Simulation summary

Crystal & Space group & System & Method & Volume [A^3/atom] & experiment \\
\hline
TaPt & Pm-3m & - & HSE06 & 17 & - \\
C13H12N2O2 & P-1 & at 2 GPa & PET-OMat-S+D3(BJ) (machine-learned potential) & 8 & C13H12N2O2 (P-1) at ambient pressure: volume 10.06 Å³/atom (298 K, diffraction) \\
VNbCaO$_{6}$ & #8 & - & PBEsol & 13 & - \\
Cu & #225 & - & PET-OMat-S (machine-learned potential) & 12 & volume 11.81 Å³/atom (diffraction) \\
In$_{3}$Pd$_{2}$ & #164 & -1.2% biaxial strain parallel to (0001) & r²SCAN & 20 & - \\
MoHf$_{3}$N$_{3}$ & #160 & at 6 GPa & PET-MAD-S 1.6 (machine-learned potential) & 12 & - \\
WZr$_{4}$N$_{4}$ & #87 & - & PBEsol & 12 & - \\
CdMgCa$_{4}$P$_{2}$As$_{2}$ & #8 & +0.5% biaxial strain parallel to (001) & PBEsol & 24 & - \\
ordered Sn$_{0.1875}$Ge$_{0.75}$Si$_{0.0625}$ & #160 & - & GFN1-xTB (tight binding) & 26 & - \\
ReV & #11 & - & r²SCAN & 14 & - \\
RbCdCl2Br & P4/mmm & +2% uniaxial strain along [001] & PBEsol & 29 & - \\
BiAlBa$_{6}$Sb & #174 & - & r²SCAN & 44 & - \\
C$_{3}$H$_{5}$N$_{3}$O$_{4}$ & #9 & - & PET-MAD-S 1.6+D3(BJ) (machine-learned potential) & 9 & volume 9.47 Å³/atom (173 K, diffraction) \\
In$_{2}$CuPdNi$_{2}$ & #156 & - & PBEsol & 14 & - \\
C$_{18}$H$_{10}$Cl$_{2}$ & #2 & at 1 GPa & r²SCAN+D3(BJ) & 10 & C18H10Cl2 (P-1) at ambient pressure: volume 10.80 Å³/atom (293 K, diffraction) \\
Ge$_{4}$SSe$_{2}$Te & #10 & at 1.5 GPa & vdW-DF3-opt1 & 22 & - \\